First-principles data

| Compound | Space group | Case | observed | Theory | Result |
|---|---|---|---|---|---|
| La2Si2O7 | P21/m | (0 1 1) facet | - | r2SCAN | surface energy 1.0 J/m2 |
| Al2BeGe2O8 | I41/acd | - | - | r2SCAN | volume 9 Å³/atom |
| Dy2Ge3O9 | P-1 | - | - | r2SCAN | shear modulus 65 GPa; Young's modulus 170 GPa |
| GaInO3 | R3c | - | - | r2SCAN | shear modulus 81 GPa; Young's modulus 213 GPa |
| ordered Ge0.75Si0.25 | P-4m2 | - | - | r2SCAN+rVV10 | net moment 0.0 μB/atom |
| half-Heusler TiFeTe | - | - | - | r2SCAN | density 7.70 g/cm³; energy above competing phases 150 meV/atom; cohesive energy 4.28 eV/atom |
| PbPd2Sm | Fm-3m | - | - | r2SCAN | shear modulus 16 GPa; Young's modulus 46 GPa |
| VSbO5 | Pnma | - | - | r2SCAN+U | volume 14 Å³/atom |
| CuTiGe | Pnma | (1 1 2) facet | - | r2SCAN | surface energy 1.7 J/m2 |
| BiNaSe2 | R-3m | - | - | r2SCAN+rVV10 | volume 26 Å³/atom |
| Cs2La4Te5 | P-3m1 | - | - | r2SCAN+rVV10 | density 5.23 g/cm³; energy above competing phases 45 meV/atom; cohesive energy 4.46 eV/atom |
| CaO | Cmcm | - | - | r2SCAN | net moment 0.0 μB/atom |
| Cu2Pt6B | P-62m | - | - | r2SCAN | bulk modulus 231 GPa |
| Tl23CdP12O42 | R3 | - | - | r2SCAN | density 7.41 g/cm³; energy above competing phases 27 meV/atom; cohesive energy 4.45 eV/atom |
| Sn4Al7Mg4Na15O30 | C2 | - | - | r2SCAN | energy of formation -2.4 eV/atom |
| BiCsO2 | C2/c | - | - | HSE06 | volume 25 Å³/atom |
| Pb2Be2Zr3Si2 | P-3m1 | - | - | r2SCAN | volume 19 Å³/atom |
| Al13Ta2Hf2NaSi | P4/nmm | - | - | r2SCAN | volume 17 Å³/atom |
| ordered Ge0.125Si0.875 | P-43m | - | - | r2SCAN+rVV10 | volume 20 Å³/atom |
| ilmenite-type TiCdO3 | - | - | TiCdO3 (R-3): band gap 3.98 eV (film, 125.07 nm, UV-Vis transmission) | HSE06 | computed band gap 4.7 eV |
| Mn3Mg10O16 | C2/m | - | - | r2SCAN+U | density 3.85 g/cm³; energy above competing phases 71 meV/atom |
| CoNdSi | P213 | - | - | r2SCAN+rVV10 | elongation of the equilibrium shape 1; flatness of the equilibrium shape 1; mean surface energy of the equilibrium shape 1.76 J/m²; formation energy of a 5 nm particle -0.314 eV per atom; sphericity of the equilibrium shape 0.97 |
| CsPb2BiSe2S2 | R-3m | - | - | HSE06 with spin-orbit coupling | excess of the least direct gap over the band gap by HSE06 with spin-orbit coupling 0.02 eV; narrowing of HSE06's band gap by spin-orbit coupling 0.55 eV |
| RbMgAs | P4/nmm | (100) surface, atoms: as cut | - | r2SCAN+rVV10 | semilocal ionisation energy 3.95 eV; semilocal electron affinity 2.30 eV |